Ni-Pt-Fe compound NiPt5Fe2 in I4/mmm, -3.6% equibiaxial strain in (001), other strain components zero / DFT-PBEsol (remark: without LO-TO splitting) / ω_max(Γ): 273 cm⁻¹
MgCdSSe in P3m1, at 3 GPa / DFT-PBEsol (remark: without LO-TO splitting) / ω_max(Γ): 358 cm⁻¹
Mn-Ru-Ni-Al compound MnRuNiAl in F-43m, +2.25% axial strain in the [001] direction / SevenNet-0 (machine-learned potential) (remark: without LO-TO splitting) / ω_max(Γ): 286 cm⁻¹
Cs2GeP2 in Ibam, under biaxial strain of -2.4% in the (100) plane / DFT-PBEsol (remark: without LO-TO splitting) / ω_max(Γ): 365 cm⁻¹
Cd-Ir-Sn compound CdIr2Sn2 in P-3m1, under biaxial strain of +3% in the (0001) plane / DFT-PBEsol (remark: without LO-TO splitting) / ω_max(Γ): 213 cm⁻¹
KAg2PSe4 in I-42m / DFT-PBEsol (remark: without LO-TO splitting) / ω_max(Γ): 398 cm⁻¹
La-Rh-Al compound LaRh3Al2 in P6/mmm / PET-OMat-S (machine-learned potential) (remark: without LO-TO splitting) / ω_max(Γ): 378 cm⁻¹
ordered Cs0.25Rb0.75HSe in P1, -1% axial strain in the [100] direction / DFT-r2SCAN (remark: without LO-TO splitting) / ω_max(Γ): 2365 cm⁻¹
LiLa2AuO2Te2 in P-4m2 / DFT-r2SCAN (remark: without LO-TO splitting) / ω_max(Γ): 408 cm⁻¹
α-As2Te3 in C2/m, -3% uniaxial strain along [001] / r2SCAN+D3(BJ) (remark: without LO-TO splitting) / ω_max(Γ): 203 cm⁻¹ [measured: unstrained As2Te3 (alpha, monoclinic, C2/m): highest zone-centre phonon = 200 cm⁻¹ (powder, 300 K, Raman spectroscopy)]
Mg-Ti-Cu-Zn compound MgTiCuZn in F-43m / DFT-r2SCAN (remark: without LO-TO splitting) / ω_max(Γ): 294 cm⁻¹
tin hafnium oxide (SnHfO3) in R3m, under biaxial strain of -1.5% in the (0001) plane / DFT-PBEsol (remark: without LO-TO splitting) / ω_max(Γ): 627 cm⁻¹
ordered InP0.75As0.25 in P3m1 / PBEsol+D3(BJ) (remark: without LO-TO splitting) / ω_max(Γ): 337 cm⁻¹
Cu2GaBS4 in I-4 / PET-OMAD-S+D3(BJ) (machine-learned potential) (remark: without LO-TO splitting) / ω_max(Γ): 634 cm⁻¹
LuScIn2N4 in R-3m / DFT-r2SCAN (remark: without LO-TO splitting) / ω_max(Γ): 605 cm⁻¹
AlPt2In in Cmcm / DFT-PBEsol (remark: without LO-TO splitting) / ω_max(Γ): 386 cm⁻¹